orthorhombic LuPt$_2$Si (space group Pnma), (211) surface | r2SCAN | surface energy 1.55 J/m2
cubic LiSbF$_6$ (space group Fm-3m) | r2SCAN | electronic permittivity 1.86 | lowest optical vibration at Γ -52 cm⁻¹ | highest vibration at Γ, with the longitudinal shift 709 cm⁻¹
cubic RhH$_2$ (space group Fm-3m) | r2SCAN | density 8.60 g/cm³ | energy above competing phases 22 meV/atom | cohesive energy 3.37 eV/atom | states at Fermi level 0.24 per eV per atom
orthorhombic FeBi$_2$ (space group Pnnm), no spin | r2SCAN | energy of formation 0.49 eV/atom
monoclinic AgMg$_2$InS$_4$ (space group Cm) | r²SCAN's bands fitted to HSE06's (with spin-orbit coupling) | band gap of the bands used, in HSE06 with spin-orbit coupling 1.70 eV
rhombohedral KSbSe$_2$ (space group R-3m) | r²SCAN+rVV10 | volume 28.8 Å³/atom; vs measured: KSbSe2 (P-1): volume 30.48 Å³/atom (diffraction)
elpasolite Cs$_2$NaLuCl$_6$ (space group Fm-3m) | PBEsol | density 3.80 g/cm³
MgBeTe2 (space group I-42d) | HSE06 | volume 27.5 Å³/atom
antiperovskite Ti$_3$AlN | r2SCAN | energy of formation -1.03 eV/atom
YAgSe2 (space group R3m) | r2SCAN | energy of formation -1.40 eV/atom
trigonal Li$_3$LaSb$_2$ (space group P-3m1) | r²SCAN, harmonic | ratio of the lowest phonon gap's upper edge to its lower (1 if there is no gap) by r2SCAN 1.17 | top of the phonon spectrum by r2SCAN 382 cm⁻¹ | lowest optical phonon at Γ (negative if imaginary) by r2SCAN 86 cm⁻¹
cubic TaH$_2$ (space group Fm-3m) | r2SCAN | energy of formation -0.11 eV/atom
trigonal YAgCdP$_2$ (space group P3m1) | BEEF-vdW | net moment 0.00 μB/atom
α-HfNCl | r²SCAN+D4 | density-of-states mass of the electrons 1.61 mₑ | electrons' least distance to the next band, among the states near their edge 0.71 eV | electron mass in the lightest direction 0.33 mₑ | electrons' distance to the next band at their edge 0.79 eV | density-of-states mass of the holes 1.48 mₑ | holes' least distance to the next band, among the states near their edge 1.06 eV
tetragonal CeIn (space group P4/mmm) | LDA | net moment 0.00 μB/atom
cubic K$_3$GaF$_6$ (space group Fm-3m) | r2SCAN (remark: without LO-TO splitting) | top optical phonon 565 cm-1
tetragonal Zr$_2$AuH$_2$ (space group I4/mmm), element: Au | PBEsol, harmonic | lowest optical phonon at Γ (negative if imaginary) by PBEsol 110 cm⁻¹ | highest phonon at Γ without the LO shift by PBEsol 1159 cm⁻¹ | lowest phonon among the waves that double the cell (negative if imaginary) by PBEsol 24 cm⁻¹ | most imaginary phonon (negative, or 0 if there is none) by PBEsol 0 cm⁻¹ | top of the phonon spectrum by PBEsol 1172 cm⁻¹ | mean phonon frequency by PBEsol 518 cm⁻¹
hexagonal KGaGe (space group P6$_3$/mmc), element: K | r²SCAN+rVV10, harmonic | lowest optical phonon at Γ (negative if imaginary) by r2SCAN 44 cm⁻¹ | highest phonon at Γ without the LO shift by r2SCAN 277 cm⁻¹ | lowest phonon among the waves that double the cell (negative if imaginary) by r2SCAN 29 cm⁻¹ | most imaginary phonon (negative, or 0 if there is none) by r2SCAN 0 cm⁻¹ | top of the phonon spectrum by r2SCAN 288 cm⁻¹ | mean phonon frequency by r2SCAN 138 cm⁻¹
cubic LiMgSb (space group F-43m), (331) surface | r²SCAN+rVV10 | surface energy 0.65 J/m2
InTe-II | PBEsol, at 300 K with vibrations | volume at 300 K with vibrations by PBEsol 29.77 Å³ per atom; vs measured: volume 29.22 Å³/atom (diffraction)
cubic K$_2$NiF$_6$ (space group Fm-3m) | r²SCAN, of the electrons alone, at long wavelengths | birefringence 0.000 | refractive index 1.534
tetragonal SrPtIn$_3$ (space group I4mm) | r²SCAN with the coupling to phonons | Sommerfeld coefficient γ in r2SCAN 7.72 mJ/(mol K²)
double perovskite LiLa$_2$NbO$_6$ | r2SCAN | net moment 0.00 μB/atom
rhombohedral K$_4$ZnAs$_2$ (space group R-3m), temperature: 300 | r²SCAN+rVV10 | lattice thermal conductivity in its best direction at 300 K by the Boltzmann equation in r2SCAN 1.44 W/(m K) | lattice thermal conductivity in its worst direction at 300 K by the Boltzmann equation in r2SCAN 1.15 W/(m K) | ratio of the best direction's lattice thermal conductivity to the worst's at 300 K by the Boltzmann equation in r2SCAN 1.25 | mean lattice thermal conductivity with one isotope of each element at 300 K by the Boltzmann equation in r2SCAN 1.35 W/(m K) | mean width of the phonons, as a share of their frequency, at 300 K by the Boltzmann equation in r2SCAN 3.5 % | free path beyond which half of the heat is carried at 300 K by the Boltzmann equation in r2SCAN 14.0 nm